Computed values

At the PBE+D3(BJ) level, Zn2InGaO5 (P6_3/mmc, hexagonal) (under biaxial strain of +3% in the (0001) plane) shows an average electron effective mass of 0.19 m₀. Experiment gives unstrained Zn2InGaO5 (P63/mmc) an electron mass of 0.2 m_e (Seebeck coefficient against carrier density). According to PBEsol, Bi2TaSbO8 (Cm, monoclinic) (under biaxial strain of -0.75% in the (010) plane) has an average electron effective mass of 1.00 m₀. At the PBE level, YInAl2O6 (Cm) shows an average electron effective mass of 0.36 m₀. According to PBEsol, orthorhombic LaTaO4 has an average electron effective mass of 1.48 m₀. At the PBE level, NbVO5 (Cm, monoclinic) (under biaxial strain of -2.4% in the (001) plane) shows an average electron effective mass of 1.45 m₀. At the LDA+SOC level, WSSe (P-6m2, hexagonal) (under biaxial strain of -3% in the (0001) plane) shows an average electron effective mass of 0.40 m₀. At the PBEsol level, Y3In2Al3N8 (Cm, monoclinic) (-2.4% biaxial (001) strain at constant perpendicular cell length) shows an average electron effective mass of 0.41 m₀. At the PBEsol level, Sn3GeSi2N8 (Pm) (at 4 GPa) shows an average electron effective mass of 0.26 m₀. At the mBJ level, 33R-SiC (R3m) (+3% uniaxial strain along [11-20]) (remark: doubtful: the result may have an error that comes from the set-up or the analysis) shows an average electron effective mass of 0.49 m₀. As measured, unstrained SiC (alpha, wurtzite, P63mc) has an electron mass of 0.6 m_e (300 K). At the revPBE level, Sc3InN4 (C2/m, monoclinic) shows an average electron effective mass of 0.48 m₀. At the revPBE level, wurtzite CdTe (P63mc) (+2% biaxial strain in the (0001) plane) shows an average electron effective mass of 0.06 m₀. In the lab, unstrained CdTe (F-43m) shows an electron mass of 0.096 m_e (298 K, density-of-states). According to PBE, Sn5S9Se (P3m1, trigonal) has an average electron effective mass of 0.38 m₀. According to PBEsol, 10H-ZnS (-1.5% axial strain in the [11-20] direction) has an average electron effective mass of 0.17 m₀. Measurements on unstrained ZnS (hexagonal (C6v)) find an electron mass of 0.28 m_e (single crystal). According to PBEsol, forsterite (Mg2SiO4) (Pnma) (-1.5% uniaxial strain along [100]) has an average electron effective mass of 0.41 m₀. At the MS2 level, Lu2Si2O7 (Fd-3m, cubic) (+0.5% axial strain in the [110] direction) (remark: doubtful) shows an average electron effective mass of 1.18 m₀. At the PBEsol level, MgZnSe2 (R3m, rhombohedral) shows an average electron effective mass of 0.13 m₀. According to LDA, TaVSe5 (Pm) (remark: doubtful: the gap is so narrow that the bands may be inverted) has an average electron effective mass of 1.52 m₀. At the PBEsol level, Mg3ScGaO6 (R3m, rhombohedral) (strained +0.75% in shear between [1-100] and [0001]) shows an average electron effective mass of 0.47 m₀. At the PBEsol level, SiWO5 (I4mm, tetragonal) (remark: doubtful) shows an average electron effective mass of 1.08 m₀. At the r²SCAN+D4 level, Bi2O3 (Fd-3m, cubic) shows an average electron effective mass of 0.54 m₀. According to PBE, SrAg2ZrTe4 (Cmm2, orthorhombic) has an average electron effective mass of 0.53 m₀. At the WC level, SiO2 (P6222) (+2.4% biaxial strain in the (10-10) plane, other dimensions held) (remark: doubtful: the result may have an error that comes from the set-up or the analysis) shows an average electron effective mass of 1.48 m₀. As measured, SiO2 (amorphous) has an electron mass of 0.5 m_e (film, tunnelling effective mass, thermally grown thin oxide, Fowler-Nordheim tunnelling). At the r2SCAN level, SrZrO2I2 (P4mm, tetragonal) shows an average electron effective mass of 0.76 m₀. At the LAK level, cubic double perovskite Sr2AlSbO6 (+0.75% axial strain in the [110] direction) shows an average electron effective mass of 0.32 m₀. At the AM05 level, NaNF6 (Fm-3m, cubic) shows an average electron effective mass of 1.36 m₀. According to r2SCAN, an atomically thin sheet of NbReS4 has an average electron effective mass of 0.85 m₀. According to revPBE+D3(BJ), Be4SeS3 (P-43m, cubic) has an average electron effective mass of 0.34 m₀. At the rSCAN level, NaLaTi2O6 (Fm-3m, cubic) shows an average electron effective mass of 0.61 m₀. According to PBE, RbZn2BO3Br2 (R32, rhombohedral) has an average electron effective mass of 0.44 m₀. At the PBE+U level, SrAl2TiO6 (P4/mmm, tetragonal) (cell parameters taken from SrAl2ZrO6) shows an average electron effective mass of 1.00 m₀. According to GFN1-xTB (tight binding), WMoS2Se2 (P-6m2, hexagonal) (remark: doubtful: it relaxed to a cell whose proportions differ from the given one's by over 8%) has an average electron effective mass of 0.83 m₀. According to PBEsol, Ti2Si3C5 (R3m, rhombohedral) (+2.4% biaxial (0001) strain at constant perpendicular cell length) has an average electron effective mass of 0.73 m₀.